DFT results

Compound	Space group	System	Functional	Longitudinal wave velocity of the polycrystalline aggregate [km s⁻¹]	Transverse acoustic velocity v_T in polycrystalline form [km s⁻¹]	Elastic Debye temperature θ_D [K]	experimental value
cubic perovskite ScRh3B	-	-	PET-OMAD-S (machine-learned potential)	6.021	3.231	451.5	-
AlBP2	P-4m2, #115	uniaxial [100] strain of +1%	PBEsol	8.994	5.330	700.7	-
SiC	P3m1, #156	-	PBEsol	12.09	7.607	1144	SiC (3-layer polytype, F-43m): Debye temperature 1110 K (calorimetric, T→0 limit from published cryogenic heat capacities); SiC (P63mc): transverse speed of sound 7.62 km/s (ceramic, pressureless sintered Regular Hexoloy, residual porosity, density 3.152 g/cm3, ultrasonic); SiC (phase not stated): longitudinal speed of sound 13.06 km/s
ordered Hf0.25Ti0.75C	Pm-3m, #221	-	PBEsol	8.385	5.100	764.7	-
Zr3NbC4	Pm-3m, #221	-	PBEsol	8.514	5.196	741.0	-
CuAu-ordered GaAs0.5P0.5	-	-	PBEsol	5.435	3.173	377.9	-
AlAs	-	under biaxial strain of -2.25% in the (001) plane	PBEsol	5.900	3.231	381.1	unstrained AlAs (F-43m): longitudinal speed of sound 5.7 km/s (approximate, derived from GaAs/AlAs superlattice line frequencies with elastic model, along growth axis, Raman folded acoustic phonons); unstrained AlAs (cubic, F-43m): Debye temperature 417 K (300 K)
Ti4C3N	Pm-3m, #221	-	PBEsol	10.36	6.342	976.2	-
ordered Al0.25In0.75Sb	P-43m, #215	-	PET-OMAD-S (machine-learned potential)	3.630	2.012	207.8	-
Rb4Br3Cl	Pm-3m	-	PBEsol	2.711	1.484	145.3	-
AlSb	-	under biaxial strain of +0.5% in the (001) plane	PBEsol	4.665	2.629	282.5	unstrained AlSb (F-43m): longitudinal speed of sound 4.91 km/s, transverse speed of sound 2.84 km/s; unstrained AlSb (sphalerite, F-43m): Debye temperature 295 K (300 K)
TaWMoRh	F-43m, #216	-	MACE-MPA-0 (machine-learned potential)	4.981	1.933	259.4	-